Computed values

DFT (PBE) predicts that InWO3 [Pm-3m] (started as R-3c) has a formation energy of -1.62 eV/atom.
DFT (PBE) predicts that TmCr2B [P6_222] has a formation energy of 0.08 eV/atom.
MACE-MPA-0 (machine-learned potential) predicts that Pb2ZrTaO6 [Fm-3m] has a formation energy of -2.40 eV/atom.
revPBE predicts that PbCdSe2 [P3m1] (remark: doubtful: it includes the strain energy of another functional's geometry) has a formation energy of -0.49 eV/atom.
RPBE gives HfSnO4 [Cmmm] (remark: doubtful: it includes the strain energy of another functional's geometry) a formation energy of -2.33 eV/atom.
DFT (PBEsol) gives RuRh2Co2 [I4/mmm] a formation energy of 0.06 eV/atom.
r2SCAN+rVV10 predicts that HfW3S4O4 [Cmmm] (remark: doubtful: it includes the strain energy of another functional's geometry) has a formation energy of -1.48 eV/atom.
DFT (PBE) gives Na3In2Cl5 [C2/m] a formation energy of -1.41 eV/atom.
DFT (r2SCAN) predicts that zirconium(IV) silicate [P2] (remark: doubtful) has a formation energy of -3.22 eV/atom. Measurements on ZrSiO4 (zircon, I41/amd) find a formation enthalpy of -2033.4 kJ/mol.
DFT (PBE) gives MgY4ScRh2 [R-3m] a formation energy of -0.30 eV/atom.
DFT (PBE) predicts that Hf2TiMoSi4 [Pmmm] has a formation energy of -0.35 eV/atom.
PW91 predicts that In2Si2O7 [C2/m] (remark: doubtful: it includes the strain energy of another functional's geometry) has a formation energy of -2.23 eV/atom.
DFT (PBEsol) predicts that CoNiSi2 [Pmn2_1] has a formation energy of -0.62 eV/atom.
DFT (r2SCAN) gives ZrSn3S8 [Pm] (remark: doubtful: it includes the strain energy of another functional's geometry) a formation energy of -0.79 eV/atom.
WC gives Pt2GePb [Pmn21] (remark: doubtful: it includes the strain energy of another functional's geometry) a formation energy of -0.31 eV/atom.
revPBE predicts that Li2BiNbO6 [R-3] (remark: doubtful: it includes the strain energy of another functional's geometry) has a formation energy of -1.72 eV/atom.
PET-OMat-S (machine-learned potential) predicts that ZnAl2ZrN4 [Pm] has a formation energy of -1.11 eV/atom.
DFT (PBEsol) gives M'-YTaO4 [P2/c] (started as P2/c) a formation energy of -3.37 eV/atom. When it is measured, the formation enthalpy is -2067 kJ/mol (M' monoclinic, powder, 298 K, oxide melt solution calorimetry with literature oxide enthalpies).
PBEsol+D3 gives MgB2I8 [P-3m1] a formation energy of -0.55 eV/atom.
PET-MAD-S 1.6 (machine-learned potential) predicts that TlIn3PAs3 [Amm2] has a formation energy of -0.26 eV/atom.
DFT (r2SCAN) gives Sn2PbSi5 [Cm] a formation energy of 0.23 eV/atom.
DFT (PBE) gives W5GeSi9 [Fmm2] a formation energy of -0.28 eV/atom.
PBE+U predicts that Eu2Pt2In [C2/c] has a formation energy of -0.84 eV/atom.
DFT (PBE) gives Ga5AlAs3Sb3 [R3] a formation energy of -0.23 eV/atom.